Simulation summary

[HSE06 hybrid DFT] Rb2NaHgF6 [I4/m]: theoretical band-gap energy = 0.00 eV
[DFT (PBEsol)] CaMg₅La₂(100) [No. 139], 7.4 Å thick layer: theoretical band-gap energy = 0.00 eV
[HSE06 hybrid DFT] Ca5MgTe5S [Cm]: theoretical band-gap energy = 2.40 eV
[HISS] BaMn₂Ge₂(101) [No. 139], 3.8 Å thick layer: theoretical band-gap energy = 0.00 eV
[MS-B86bl] SrAu₂AgZn₂(101̄0) [No. 164], 7.7 Å thick layer: theoretical band-gap energy = 0.00 eV
[rMGGAC] B1 InAs: theoretical band-gap energy = 0.00 eV; vs measured: InAs (F-43m): band gap 0.41 eV (12 K, photoluminescence)
[HSE06 hybrid DFT] Sr₂Pd₄As₃(100) [No. 119], 8.5 Å thick layer: theoretical band-gap energy = 0.00 eV
[HSE06 hybrid DFT] MgZn2P2 [P-3m1], (11-20) surface, 3.9 Å film: theoretical band-gap energy = 2.17 eV
[DFT (PBEsol)] LaPdSb₂ [No. 129]: theoretical band-gap energy = 0.00 eV
[HSE06 hybrid DFT] Ga₂PAs, (110)-oriented film, approximately 10 Å thick: theoretical band-gap energy = 1.19 eV
[HSE12] Mn8N, (111) film, about 8 Å thick: theoretical band-gap energy = 0.00 eV
[HSE03] Cu2ZnGeSe4 [I-4]: theoretical band-gap energy = 0.88 eV; vs measured: band gap 1.38 eV (powder, diffuse reflectance)
[HSE06 hybrid DFT] TaNb₃Sn₈ [No. 89]: theoretical band-gap energy = 0.00 eV
[HSE06 hybrid DFT] MgZnW₂N₄ [No. 44]: theoretical band-gap energy = 1.22 eV
[r2SCAN meta-GGA] FeCo4Pt [P6/mmm], (10-10) surface, 6.9 Å film: theoretical band-gap energy = 0.00 eV
[HSE06+D3(BJ)] Bi5SbS3Te6 [Cm], sheet, 2 layers: theoretical band-gap energy = 0.70 eV
[PBEsol+D3(BJ)] AgZnGaSe₃(010) [No. 8], 4.0 Å thick layer: theoretical band-gap energy = 2.04 eV
[r2SCAN meta-GGA] Ta3TiC4 [I4/mmm], (100) surface, 6.6 Å film: theoretical band-gap energy = 0.00 eV
[r2SCAN meta-GGA] Ni8Cu [I4/mmm]: theoretical band-gap energy = 0.00 eV
[HSE06 hybrid DFT] PtAgCu₅Al(112̄0) [No. 160], 4.2 Å thick layer: theoretical band-gap energy = 0.00 eV
[HSE06+D3] MgPSe₃ [No. 148], 2D sheet, 2 layers thick: theoretical band-gap energy = 3.08 eV
[MGGAC] V₂Pt [No. 69]: theoretical band-gap energy = 0.00 eV
[mBEEF] ZnTe [P6422]: theoretical band-gap energy = 0.81 eV; vs measured: ZnTe (F-43m): band gap 2.26 eV
[DFT (PBEsol)] Pd6AuIn5 [Immm], (001) surface, 20.5 Å film: theoretical band-gap energy = 0.00 eV
[HSE06 hybrid DFT] Mg₂Ru₂P(100) [No. 127], 9.0 Å thick layer: theoretical band-gap energy = 0.00 eV
[DFT (PBEsol)] hexagonal TaB₂(101̄1), 16.6 Å thick layer: theoretical band-gap energy = 0.00 eV; vs measured: bulk TaB2 (P6/mmm): band gap 0 eV (metallic, no gap)
[PBEsol+DMFT] ScZrNi₂(110) [No. 225], 4.5 Å thick layer: theoretical band-gap energy = 0.00 eV
[HSE12s] La₄PdPtN₄ [No. 65]: theoretical band-gap energy = 0.43 eV
[HISS] GaAl₄N₂As₃(112̄0) [No. 160], 7.3 Å thick layer (remark: doubtful: the cells may differ in a second way, such as a distortion that only some of them made, so their differences needn't come from the stated change): theoretical band-gap energy = 2.37 eV
[r2SCAN meta-GGA] TiRuSi(010) [No. 62], 7.9 Å thick layer: theoretical band-gap energy = 0.00 eV
[HSE06+D3] Zr₃TiS₈ [No. 166], 2D sheet, 1 ML: theoretical band-gap energy = 1.52 eV
[PBEsol+DMFT] CrSb₃Se₆S₂ [No. 12]: theoretical band-gap energy = 0.00 eV